1. La4BaS5 (C2/m): r²SCAN+rVV10 L* value 51, a* value 14, yellowness (b*) 10, chroma (C*_ab) 17
2. SnHfSr2O6 (P21/c): r2SCAN average QTAIM charge of Sr 1.62 e, average QTAIM charge of Hf 2.68 e, average QTAIM charge of Sn 2.58 e, average QTAIM charge of O -1.42 e
3. MnZnF4 (P21/c): r²SCAN+U shifted to the HSE06 gap long-wavelength limit of the optical refractive index n_∞ 1.51, high-frequency dielectric constant ε_∞ 2.27, n at 589 nm 1.52, birefringence Δn at long wavelengths 0.023, birefringence at 589 nm 0.024, Abbe value 71
4. Sn2Pd3Ca2 (R3m): r2SCAN ε_2^inter(0.5 eV) 82, ε_2^inter(0.75 eV) 37, ε_2^inter(1 eV) 23, ε_2^inter(1.25 eV) 13, ε_2^inter(1.5 eV) 7.9, ε_2^inter(2 eV) 8.9
5. Sr2PN3 (Cmcm): r²SCAN shifted to the HSE06 gap a-axis refractive index at 589 nm 2.24, refractive index n_b at 589 nm 2.18, n_c(589 nm) 2.15
6. PdSc2Ge3 (Cm): r2SCAN Sc 3d partial density of states at the Fermi level per eV per Sc atom 0.85, Pd 4d partial density of states at the Fermi level per eV per Pd atom 0.23, Ge 4s partial density of states at the Fermi level per eV per Ge atom 0.048, Ge 4p partial density of states at the Fermi level per eV per Ge atom 0.32
7. Mn3Cr2Ti (P4/mmm): r2SCAN ε_2^inter(0.5 eV) 30, ε_2^inter(0.75 eV) 23, ε_2^inter(1 eV) 17, ε_2^inter(1.25 eV) 19, ε_2^inter(1.5 eV) 18, ε_2^inter(2 eV) 12
8. Bi2Ge2Se5 (P-3m1): r²SCAN+rVV10 shifted to the HSE06 gap n(E ⊥ c) at 589 nm 6.72, n_c(589 nm) 6.59
9. SnAu3Mg (Pmmn): r2SCAN average QTAIM charge of Mg 1.64 e, average QTAIM charge of Au -0.74 e, average QTAIM charge of Sn 0.59 e
10. InZn4Ag4 (I4/mmm): r2SCAN plasma energy 8.22 eV, rms Fermi velocity ⟨v_F²⟩^(1/2) 13.2 ×10⁵ m/s, figure of merit ρ_0λ 10.0 ×10⁻¹⁶ Ω m², min. plasma freq. 8.06 eV, ħω_p (max) 8.52 eV, ρλ product along the best axis 9.33 ×10⁻¹⁶ Ω m²
11. HfP2O7 (P21/c): r2SCAN effective mass of electrons 1.70 m_0
12. MnN (F-43m): r2SCAN shear modulus 38.4 GPa, modulus of elasticity 107 GPa, transverse contraction ratio 0.39, ρ 5.22 g/cm³, hydrostatic bulk modulus 157 GPa, universal anisotropy index (5G_V/G_R + K_V/K_R − 6) 0.44; vs experiment: MnN (I4/mmm): bulk modulus = 173 GPa (powder, X-ray diffraction in a diamond anvil cell)
13. V2O3(OH) (Pm): r²SCAN+U depth of the other spin channel's band edge below the valence band maximum 2.00 eV, opposite-spin conduction band edge above the CBM 1.19 eV
14. BaSbF7 (P21/c): r2SCAN number of 2p electrons per fluorine atom in filled states 5.6, band center ε_2p − E_VBM of occupied F states -3.35 eV
15. BiAuZr6 (I4/mmm): r2SCAN formation energy from the elements -0.23 eV/atom
16. FeSrOSe (Cmc21): r2SCAN energy separation to the next valence band of the same spin 0.81 eV
17. AlIr2NbSr (I-4m2): r2SCAN avg. Bader vol. (Sr) 17.3 Å³, avg. Bader vol. (Nb) 15.6 Å³, avg. Bader vol. (Ir) 30.0 Å³, avg. Bader vol. (Al) 7.3 Å³
18. NiCu5Cl12 (C2/m): r²SCAN+U+rVV10 formation energy from the elements -0.79 eV/atom
19. GaCu2Zr2 (Immm): r2SCAN average volume per atom 16.8 Å3/atom
20. Ce2ONTe (I-4m2): r2SCAN theoretical VBM–CBM gap 0.00 eV
21. C16H16CuN2S4 (P21/c): r²SCAN+rVV10 nitrogen electric field gradient (V_zz) -7.74 ×10²¹ V/m², EFG asymmetry (N) 0.05, N quadrupolar coupling magnitude 3.83 MHz, highest nuclear quadrupole resonance frequency of nitrogen 2.91 MHz, copper electric field gradient (V_zz) 1.61 ×10²¹ V/m², EFG asymmetry (Cu) 0.09
22. Cr2BaH6 (Cmmm): r²SCAN shifted to the HSE06 gap long-wavelength limit of the optical refractive index n_∞ 2.64, high-frequency dielectric constant ε_∞ 6.99, n at 589 nm 2.80, birefringence Δn at long wavelengths 0.483, birefringence at 589 nm 1.049, energy at which direct absorption first reaches 1 per micrometre 1.37 eV
23. C18H28N2O2 (P-1): r²SCAN+rVV10 single-crystal elastic constant C45 3.3 GPa, single-crystal elastic constant C46 2.4 GPa, single-crystal elastic constant C56 4.8 GPa
24. Mg10CaLi2 (Fmmm): r2SCAN hyperbolic bandwidth 0.00 eV, mean imaginary part of the interband dielectric function from 800 to 2500 nm 48